Computed values

formula	symmetry	case	experiment	method	remark	result
Cs₂PdS₂	Cmc2₁	-	-	HSE	-	calculated max. energy gap near EF 2.219 eV; calculated E_gap (HOMO-LUMO) 2.219 eV
GdAlO3 perovskite	Pnma	-	optical gap = 7.08 eV (host exciton energy), ordered moment = 6.1 μB (for Gd, below 0.83 of the Néel temperature, neutron diffraction)	B3PW91	-	calculated max. energy gap near EF 7.108 eV; calculated E_gap (HOMO-LUMO) 7.108 eV; maximum site-projected spin moment 6.837 μB
Al₄GeSiO₁₀	Amm2	neutral Vac(O) (site 1 of 6), 48-atom supercell	-	HSE	-	calculated max. energy gap near EF 4.038 eV; calculated E_gap (HOMO-LUMO) 4.038 eV
delafossite ScCuO₂	R-3m	Cd(Sc), 1 in every 13 substituted	undoped ScCuO2 (3-layer polytype, R-3m): optical gap = 3.88 eV (powder, UV-vis absorption spectra)	HSE	-	calculated max. energy gap near EF 3.011 eV; cell spin magnetic moment 1 μB; maximum site-projected spin moment 0.169 μB
Li₇TaO₆	R3	-	-	WC	-	calculated max. energy gap near EF 4.489 eV; calculated E_gap (HOMO-LUMO) 4.489 eV
Sc4In3N7	Imm2	neutral N vacancy (site 1 of 7), 28-atom cell	-	HSE	-	calculated max. energy gap near EF 1.111 eV; calculated E_gap (HOMO-LUMO) 0.000 eV
AgAlO2	Pna21	Ir substituting for Ag, 1 in 8	undoped AgAlO2 (orthorhombic β, Pna21): band gap = 2.95 eV	HSE12	-	calculated max. energy gap near EF 1.970 eV; calculated E_gap (HOMO-LUMO) 1.970 eV
Y₃Sc₂In₂N₇	R3m	neutral Y(Sc) (site 2 of 2), 42-atom supercell	-	r²SCAN	-	calculated max. energy gap near EF 1.270 eV; calculated E_gap (HOMO-LUMO) 1.270 eV
HfTiGe2O8	P2	Ga substituting for Ge (site 1 of 2), 1 in 8	-	r²SCAN+SOC	-	calculated max. energy gap near EF 3.113 eV; calculated E_gap (HOMO-LUMO) 0.000 eV
GaAl4P4As	I-4	Te substituting for P, 1 in 16	-	GGA-PBEsol	-	calculated max. energy gap near EF 1.318 eV; calculated E_gap (HOMO-LUMO) 0.000 eV
ordered Hf₀.₅Zr₀.₅O₂	I4₁/amd	neutral Zr(Hf), 24-atom supercell	-	DD-PBE0	-	calculated max. energy gap near EF 5.154 eV; calculated E_gap (HOMO-LUMO) 5.154 eV
CoSb2O3Br2	-	Pb substituting for Sb in a sheet, 25% Pb	-	HISS	not the ground state; doubtful	calculated max. energy gap near EF 2.516 eV